defect chalcopyrite Hg2GeSe4 (I-4): theory against experiment

Band gap: expt.: 1.17 eV (powder, UV-vis diffuse reflectance) | calculated: HSE06 1.29 eV; PBE 0.41 eV
Volume: expt.: 25.93 Å³/atom (diffraction); 25.87 Å³/atom (150 K, diffraction) | calculated: HSE06 27.4 Å³/atom; PBE 28.21 Å³/atom
Density: expt.: 7.241 g/cm³ (low-temperature tetragonal, 150 K, calculated from lattice parameters, X-ray); 7.231 g/cm³ (low-temperature tetragonal, calculated from lattice parameters, X-ray) | calculated: HSE06 6.84 g/cm³; PBE 6.64 g/cm³